{"compound": "TiS2", "system": "sheet", "method": "PBE", "average distance from each atom to its closest neighbor [Å]": 2.431, "z_max − z_min of the atomic positions [Å]": 2.838, "a-axis lattice constant [Å]": 3.419, "Ti-site bond length averaged over the 6 nearest neighbours [Å]": 2.431}
{"compound": "Se4V3", "space_group": "C2/m", "system": "+2% biaxial strain in the (001) plane", "method": "PBEsol", "DOS within ~0.2 eV of E_F [states/eV per atom]": 0.476, "spin polarization around the Fermi energy [%]": 18.76, "largest local magnetic moment (spin contribution) [Bohr magnetons]": 1.701, "E(ε) − E(0) [meV/atom]": 6.966, "half-trace of the in-plane stress tensor (compression negative) [GPa]": 3.454}
{"compound": "silica", "space_group": "Cc", "method": "PBEsol", "lowest zone-center optical phonon frequency (negative if imaginary) [1/cm]": 40.73, "ε_∞ (isotropic average)": 2.205, "static refractive index n(0) averaged over directions": 1.485, "experiment": "refractive index = 1.47 (tridymite, at 589 nm, average over directions); SiO2 (amorphous): electronic permittivity = 2.25"}
{"compound": "HfLaLiO6Ti", "space_group": "F-43m", "method": "LAK", "enthalpy of formation [eV/atom]": -3.42}
{"compound": "GeO6Si2", "space_group": "C222", "system": "-2.4% biaxial strain in the (001) plane, other dimensions held", "method": "PBE", "electron effective mass m* [mₑ]": 0.55}
{"compound": "AlAsMn2Sc", "space_group": "I4mm", "system": "spins ferromagnetic", "method": "r2SCAN", "DOS within ~0.4 eV of E_F [states/eV per atom]": 0.573, "spin polarization around the Fermi energy [%]": -23.03, "largest local magnetic moment (spin contribution) [Bohr magnetons]": 2.645}
{"compound": "ordered MgBr0.5Cl1.5", "space_group": "Pm", "method": "HSE06@PBE", "computed band-gap energy [eV]": 6.14}
{"compound": "tungsten disulfide", "space_group": "P63/mmc", "method": "LDA (VWN)", "computed lowest direct bandgap [eV]": 1.809, "experiment": "smallest direct gap = 2.0 eV (300 K, A exciton transition energy, exciton binding not added)"}
{"compound": "fcc calcium", "space_group": "Fm-3m", "system": "at 4 GPa", "method": "PBE", "cell volume per atom [A^3/atom]": 35.4, "experiment": "Ca (Fm-3m) at ambient pressure: volume = 43.93 Å³/atom (298 K, diffraction)"}
{"compound": "HfLa2O6Zn", "space_group": "Fm-3m", "method": "PBEsol", "cell volume per atom [A^3/atom]": 12.9}
{"compound": "ordered ZnSe0.5Te0.5", "space_group": "P3m1", "system": "-1% biaxial strain in the (11-20) plane", "method": "Stillinger-Weber (force field)", "cell volume per atom [A^3/atom]": 25.4}
{"compound": "Co2PdPt", "space_group": "Cmmm", "system": "-2% uniaxial strain along [001]", "method": "PBE", "a-axis lattice constant [Å]": 5.366, "b-axis lattice constant [Å]": 7.528, "unit-cell parameter c [Å]": 2.626, "D_calc [g/cm^3]": 13.13, "average distance from each atom to its closest neighbor [Å]": 2.626, "shortest Pt nearest-neighbour distance [Å]": 2.626}